With DFT (PBEsol), we obtain for Pd₂AgSn₂ [No. 164] a N(E) within ~0.2 eV of E_F of 0.304 states/eV per atom, a direction-averaged Drude plasma frequency of 5.386 eV, an unscreened plasma energy in the basal plane of 5.483 eV, a bare c-axis plasma frequency ω_p,c of 5.186 eV, a ⟨ρλ⟩ (orientational average) of 15.15 10⁻¹⁶ Ω m² and a resistivity–mean free path product in the basal plane of 14.55 10⁻¹⁶ Ω m². Calculations on Sr₄ZrPb₃O₁₂ [No. 2] (biaxial ε_∥ = +0.8%, (010) plane) with hybrid DFT (HSE06) yield a theoretical E_g of 2.2 eV. With DFT (PBEsol), we obtain for K₂YTlI₆ [No. 146] a low-frequency dielectric constant of 9. With mBEEF, we obtain for TaPd [No. 129] a N(E) within ~0.2 eV of E_F of 0.513 states/eV per atom and an average v_F of 4.822 10⁵ m/s. Calculations on perovskite potassium metatantalate (relaxed from Pm-3m) with DFT (r2SCAN) yield a unit-cell edge length a of 3.990 Å, a crystal density of 7.006 g/cm³, an average distance from each atom to its closest neighbor of 2.160 Å and a closest interatomic contact involving tantalum of 1.995 Å. When it is measured, a = 3.989 Å (cubic perovskite) and the density is 6.97 g/cm³ (perovskite). Calculations on dimagnesium silicide [No. 225] (-1% axial strain in the [111] direction) with vdW-DF3-opt2 yield an E_strain of 0.747 meV/atom and a longitudinal stress in uniaxial tension (+) or compression (−) of -1.107 GPa. With DFT (LDA), we obtain for BaCaMo₄O₈ [No. 38] (+3.6% axial strain in the [001] direction) a N(E) within ~0.4 eV of E_F of 0.325 states/eV per atom. Calculations on NiCuIn₄ [No. 123] with DFT (PBEsol) yield a lowest optical-branch frequency at the BZ center (negative for an imaginary mode) of 74.49 cm⁻¹, a phonon-limited basal-plane resistivity at room temperature of 4.918 uOhm cm, a c-axis resistivity due to electron-phonon scattering at room temperature of 5.519 uOhm cm, a total EPC strength λ of 0.259 and a mean free path of electrons at room temperature of 19.80 nm. With MACE-MPA-0 (machine-learned potential), we obtain for barium tritelluride [No. 113] an average volume per atom of 37 Å3/atom. Calculations on ZrNi₂Si₂ [No. 139] (+0.75% axial strain in the [001] direction) with LDA (VWN) yield a N(E) within ~0.2 eV of E_F of 0.596 states/eV per atom. Calculations on VMo₃N₄ [No. 164] with r2SCAN+SOC yield a formation enthalpy of -0.7 eV per atom. With WC, we obtain for TiNbRu₂ [No. 12] a N(E) within ~0.4 eV of E_F of 1.164 states/eV per atom.